{"formula": "KLiPdF6", "sg": "P312, trigonal", "case": "same cell size and shape as RbLiPdF6", "xc": "r2SCAN", "mean distance to the nearest neighbour [Å]": 2.031, "mean distance from the K site to its 6 nearest neighbours [Å]": 2.758}
{"formula": "TiPdSi", "sg": "P-6m2, hexagonal", "xc": "HSE06", "elastic constant C33 [GPa]": 269.7, "elastic constant C44 [GPa]": 71.60, "highest zone-centre vibration of the computed cell [cm⁻¹]": 356.7, "Poisson's ratio (Hill average)": 0.314, "longitudinal speed of sound in a polycrystal [km/s]": 6.352, "transverse speed of sound in a polycrystal [km/s]": 3.306}
{"formula": "Hf2C", "sg": "R-3m", "xc": "PBEsol", "resistivity times mean free path, ρλ (in the basal plane) [10⁻¹⁶ Ω m²]": 12.53, "resistivity times mean free path, ρλ (along c) [10⁻¹⁶ Ω m²]": 16.69}
{"formula": "SrCu2SiS4", "sg": "I-42m, tetragonal", "xc": "PET-MAD-S 1.6 (machine-learned potential)", "shear modulus (Hill average) [GPa]": 21.82, "Young's modulus (Hill average) [GPa]": 58.86, "elastic constant C11 [GPa]": 105.9, "elastic constant C12 [GPa]": 70.42, "elastic constant C13 [GPa]": 53.79, "elastic constant C33 [GPa]": 60.73}
{"formula": "HfTaSi", "sg": "Ima2, orthorhombic", "xc": "PET-OMat-S (machine-learned potential)", "elastic Debye temperature [K]": 368.1}
{"formula": "Rb2GaScO4", "sg": "P2/m, monoclinic", "xc": "MACE-MPA-0 (machine-learned potential)", "bulk modulus [GPa]": 94}
{"formula": "ordered YSc0.5In0.5N2", "sg": "Cmmm, orthorhombic", "case": "ε_biax = -2.4% in the (001) plane", "xc": "PBE0", "calculated smallest direct gap [eV]": 2.515}
{"formula": "3R-tungsten(IV) sulfide", "sg": "R3m, rhombohedral", "case": "under 3 GPa", "experiment": "WS2 (R3m) at ambient pressure: volume 17.74 Å³/atom (diffraction)", "xc": "MACE-MPA-0+D3(BJ) (machine-learned potential)", "volume [Å³/atom]": 16.8}
{"formula": "In2Te", "sg": "Cmcm, orthorhombic", "case": "ε_biax = -1% in the (100) plane", "xc": "optB88-vdW", "calculated band gap [eV]": 0.00}
{"formula": "ordered Hf0.5Ti0.5As0.5P0.5", "sg": "P63mc, hexagonal", "xc": "PET-OMat-S (machine-learned potential)", "volume [Å³/atom]": 17.6}
{"formula": "Nb3AlCN", "sg": "P-3m1, trigonal", "xc": "PBEsol", "remark": "without LO-TO splitting", "top optical phonon [cm-1]": 651}
{"formula": "L12 triiron aluminide", "experiment": "Fe3Al (Fm-3m): ordered moment 1.5 μB (for Fe)", "xc": "r2SCAN", "density of states within about 0.4 eV of the Fermi level [states/eV per atom]": 0.449, "spin polarisation near the Fermi level [%]": -46.02, "highest zone-centre vibration of the computed cell [cm⁻¹]": 370.7, "largest spin moment on one atom [μB]": 2.570}
{"formula": "Mg2AuCu", "sg": "Fm-3m, cubic", "xc": "r2SCAN", "density [g/cm³]": 7.861, "mean distance to the nearest neighbour [Å]": 2.768, "lattice constant a [Å]": 6.392, "mean distance from the Cu site to its 8 nearest neighbours [Å]": 2.768}
{"formula": "NiPtAu8", "sg": "P4/m, tetragonal", "xc": "HSE06", "energy of formation [eV/atom]": 0.05}
{"formula": "PtPd2", "sg": "P-3m1, trigonal", "xc": "SevenNet-0 (machine-learned potential)", "volume [Å³/atom]": 15.6}
{"formula": "tetragonal strontium hafnium oxide", "case": "(100) biaxial strain, ε_∥ = +4.5%, ε_⊥ = 0", "xc": "PBEsol", "remark": "without LO-TO splitting", "top optical phonon [cm-1]": 732}